{"compound": "V2PBr", "space_group": "Amm2", "method": "GGA-PBE", "remark": "doubtful", "cell parameter a [Å]": 6.352}
{"compound": "Cs2CoSe2", "space_group": "Ibam", "system": "under biaxial strain of -0.8% in the (100) plane", "method": "GGA-PBEsol", "remark": "not the ground state", "cell parameter a [Å]": 7.391, "unit-cell parameter b [Å]": 14.02, "c-axis lattice parameter [Å]": 6.408, "density ρ [g cm⁻³]": 4.830, "average nearest-neighbor distance [Å]": 2.842, "min. Co–1NN distance [Å]": 2.399}
{"compound": "WTeO6", "space_group": "R-3", "system": "under biaxial strain of +3% in the (0001) plane", "method": "GGA-PBE", "cell parameter a [Å]": 5.326, "c-axis lattice parameter [Å]": 13.07, "density ρ [g cm⁻³]": 6.319, "average nearest-neighbor distance [Å]": 1.920, "min. W–1NN distance [Å]": 1.919, "d_max from W to its first coordination shell [Å]": 1.919}
{"compound": "Sn5Ge3Si2", "space_group": "Cm", "system": "under biaxial strain of +0.5% in the (001) plane", "method": "GGA-PBE", "cell parameter a [Å]": 14.46, "unit-cell parameter b [Å]": 4.380, "c-axis lattice parameter [Å]": 10.63, "density ρ [g cm⁻³]": 4.924, "average nearest-neighbor distance [Å]": 2.600, "min. Sn–1NN distance [Å]": 2.637}
{"compound": "CaMg2Bi2", "space_group": "P-3m1", "system": "+1.5% uniaxial deformation along [0001]", "experiment": "unstrained CaMg2Bi2 (Al2CaSi2 type, P-3m1): density = 5.8 g/cm³ (direct density measurement); unstrained CaMg2Bi2 (CaAl2Si2 type, trigonal, P-3m1): a = 4.733, c = 7.678 Å (300 K, neutron powder diffraction)", "method": "r²SCAN", "cell parameter a [Å]": 4.734, "c-axis lattice parameter [Å]": 7.822, "density ρ [g cm⁻³]": 5.543, "average nearest-neighbor distance [Å]": 2.997, "min. Ca–1NN distance [Å]": 3.334, "d_max from Ca to its first coordination shell [Å]": 3.334}
{"compound": "AsB3O6", "space_group": "C2", "method": "r²SCAN", "cell parameter a [Å]": 6.993, "unit-cell parameter b [Å]": 5.069, "c-axis lattice parameter [Å]": 6.280, "density ρ [g cm⁻³]": 3.151, "average nearest-neighbor distance [Å]": 1.409, "β (conventional cell) [°]": 105.7}
{"compound": "low-temperature Mn4Al11", "system": "under biaxial strain of +2.4% in the (100) plane", "experiment": "Mn4Al11 (P-1): a = 5.088, b = 8.844, c = 5.056 Å (single crystal, 295 K, single-crystal XRD, on the paper's own axes)", "method": "GGA-PBE", "cell parameter a [Å]": 4.971, "unit-cell parameter b [Å]": 5.166, "c-axis lattice parameter [Å]": 8.979, "density ρ [g cm⁻³]": 3.935, "average nearest-neighbor distance [Å]": 2.473, "min. Al–1NN distance [Å]": 2.385}
{"compound": "ScTlSe2", "space_group": "R-3m", "experiment": "a = 3.937, c = 23.194 Å (powder)", "method": "GGA-PBEsol", "cell parameter a [Å]": 3.898, "c-axis lattice parameter [Å]": 22.76, "density ρ [g cm⁻³]": 6.776, "average nearest-neighbor distance [Å]": 2.832}
{"compound": "TaTi3Si4", "space_group": "Pmmm", "system": "+1.2% biaxial strain in the (100) plane", "method": "LDA", "cell parameter a [Å]": 3.487, "unit-cell parameter b [Å]": 4.328, "c-axis lattice parameter [Å]": 7.618, "density ρ [g cm⁻³]": 6.310, "average nearest-neighbor distance [Å]": 2.574, "min. Ta–1NN distance [Å]": 2.611}
{"compound": "Pb2AlTaO6", "space_group": "P4/mmm", "system": "at a pressure of 8 GPa", "method": "GGA-PBE", "cell parameter a [Å]": 3.936, "c-axis lattice parameter [Å]": 7.778, "density ρ [g cm⁻³]": 9.898, "average nearest-neighbor distance [Å]": 2.075, "⟨dNN⟩ (Al site, 6-fold coordination) [Å]": 1.948}
{"compound": "La2Ru6SiGe3", "space_group": "P-6m2", "method": "GGA-PBEsol", "cell parameter a [Å]": 5.612, "c-axis lattice parameter [Å]": 7.455, "density ρ [g cm⁻³]": 9.229, "average nearest-neighbor distance [Å]": 2.582, "min. La–1NN distance [Å]": 3.240, "d_max from La to its first coordination shell [Å]": 3.727}
{"compound": "TiNbO4", "space_group": "Pca21", "system": "under biaxial strain of -1.2% in the (100) plane", "method": "GGA-PBE", "cell parameter a [Å]": 9.556, "unit-cell parameter b [Å]": 5.264, "c-axis lattice parameter [Å]": 5.558, "density ρ [g cm⁻³]": 4.865, "average nearest-neighbor distance [Å]": 1.938, "min. Ti–1NN distance [Å]": 1.915}
{"compound": "Cd3Mg4S4Se3", "space_group": "R3m", "method": "GGA-PBEsol", "cell parameter a [Å]": 4.136, "c-axis lattice parameter [Å]": 70.77, "density ρ [g cm⁻³]": 3.800, "average nearest-neighbor distance [Å]": 2.494, "min. Se–1NN distance [Å]": 2.546, "d_max from Se to its first coordination shell [Å]": 2.635}
{"compound": "TaMoS4", "space_group": "P-6m2", "method": "PBE+D3(BJ)", "cell parameter a [Å]": 3.227, "c-axis lattice parameter [Å]": 12.00, "density ρ [g cm⁻³]": 6.216, "average nearest-neighbor distance [Å]": 2.433, "min. Mo–1NN distance [Å]": 2.415, "d_max from Mo to its first coordination shell [Å]": 2.415}
{"compound": "hexagonal close-packed Ti", "system": "under biaxial strain of -1.6% in the (0001) plane", "experiment": "unstrained Ti (hexagonal, P63/mmc): density = 4.54 g/cm³; unstrained Ti (α, hcp, P63/mmc): a = 2.95, c = 4.72 Å (phase stable below 880 C)", "method": "GGA-PBE", "cell parameter a [Å]": 2.892, "c-axis lattice parameter [Å]": 4.710, "density ρ [g cm⁻³]": 4.661, "average nearest-neighbor distance [Å]": 2.887, "min. Ti–1NN distance [Å]": 2.887, "d_max from Ti to its first coordination shell [Å]": 2.892}
{"compound": "Y6ScAlN8", "space_group": "P2/m", "system": "+1% uniaxial strain along [100]", "method": "GGA-PBEsol", "cell parameter a [Å]": 5.873, "unit-cell parameter b [Å]": 3.330, "c-axis lattice parameter [Å]": 11.01, "density ρ [g cm⁻³]": 5.612, "average nearest-neighbor distance [Å]": 2.335, "min. Sc–1NN distance [Å]": 2.273}